[HSE06@PBE] monoclinic AlNbO4 [C2/m], +2.4% uniaxial strain along [100]: theoretical min. direct gap = 5.838 eV
[HSE03] Sr2BiNbO6 [P4/mmm]: theoretical VBM–CBM gap = 0.00 eV
[DFT (LDA)] Ni [Fm-3m]: total DOS at the Fermi energy = 1.642 states/eV per atom, average Fermi velocity = 2.959 10⁵ m/s, near-EF spin polarization = -80.29 %, maximum site-projected spin moment = 0.638 μ_B; vs experiment: ordered moment = 0.62 μB (for Ni, neutron scattering)
[MACE-MPA-0 (machine-learned potential)] monoclinic PbCdPt2Ce2 [Cm]: min. optical phonon freq. at Γ (imag. as negative) = 49.51 cm⁻¹
[DFT-PBE] ordered BaSn0.5Ge0.5S2, free-standing 2D crystal: theoretical min. direct gap = 0.561 eV
[DFT-PBEsol] θ-Al2O3 [C2/m]: theoretical min. direct gap = 4.639 eV; vs experiment: Al2O3 (α, R-3c): band gap = 8.7 eV (single crystal)
[rigid-ion Morse (force field)] orthorhombic ZrSrO3 [Cmcm], (001) biaxial strain, ε = -0.75%: E(ε) − E(0) = 1.602 meV atom⁻¹, average in-plane normal stress (+ tensile, − compressive) = -2.457 GPa
[PBE+D3(BJ)] trigonal PtSnS4 [P3m1], +1.6% biaxial strain in (0001), no Poisson relaxation: E(ε) − E(0) = 6.445 meV atom⁻¹, average in-plane normal stress (+ tensile, − compressive) = 3.036 GPa